Al2AsSb [R3m], +1.6% biaxial strain in the (0001) plane | DFT (r2SCAN) | electron band mass: 0.11 m_0
Cu2TeS4, atomically thin sheet | HSEsol (remark: doubtful: the step to a band edge, which was taken from another method's bands, may not hold here) | E_vac − E_VBM: 6.31 eV
TiReS4 [P-6m2] | rev-vdW-DF2 | electronic density of states near the Fermi level (within about 0.2 eV): 0.723 states/eV per atom
MgCdZn4O6 [No. 10], +0.8% equibiaxial strain in (001) | DFT (r2SCAN) | longest Mg–neighbour distance in the first coordination sphere: 2.177 Å
TaW3S2Se6 [No. 6], ε_[001] = +0.75%, uniaxial | PBE+D3(BJ) | electronic density of states near the Fermi level (within about 0.4 eV): 0.254 states/eV per atom | energy difference ΔE with respect to the unstrained lattice: 0.162 meV atom⁻¹ | axial stress under uniaxial loading (tensile positive): 0.517 GPa
ZnSn3Te4 [Pm-3m] | SevenNet-0 (machine-learned potential) | cell volume per atom: 30.5 Å3/atom
BiTaF8 [No. 65], external pressure of 1.5 GPa | SevenNet-0+D3(BJ) (machine-learned potential) | cell volume per atom: 13.3 Å3/atom
sinoite (disilicon dinitride oxide), +2.4% [100] uniaxial strain, lateral dimensions fixed | GLLB-SC | electron band mass: 0.48 m_0
scandium aluminate [No. 146] | DFT (PBEsol) | calculated Eg: 4.41 eV
NbMo3C2N2 [No. 6] | optB88-vdW | electronic density of states near the Fermi level (within about 0.2 eV): 0.262 states/eV per atom
Zn3InGaO6 [R3m], at 15 GPa | DFT (PBE) | calculated Eg: 1.25 eV [expt.: Zn3InGaO6 (amorphous): optical gap 2.95 eV (298 K, nominal target composition, film Zn content differs, Tauc plot)]
Ta2NbC3 [P-3m1] | DFT (r2SCAN) | compression modulus: 329 GPa
Ba2TiPbO6 [No. 38], +3.6% equibiaxial strain in (100) | DFT (r2SCAN) | electron band mass: 0.68 m_0
CdPbSSe [No. 160] | rev-vdW-DF2 | cell volume per atom: 25.4 Å3/atom
Rb2PtI6 [Fm-3m], +1.5% biaxial strain in the (001) plane | DFT (PBEsol) | calculated Eg: 0.21 eV [expt.: unstrained Rb2PtI6 (Fm-3m): optical gap 1.33 eV (powder)]
Ga3AlO6 [R3], +3% biaxial strain in the (0001) plane | GFN1-xTB (tight binding) | cell volume per atom: 10.7 Å3/atom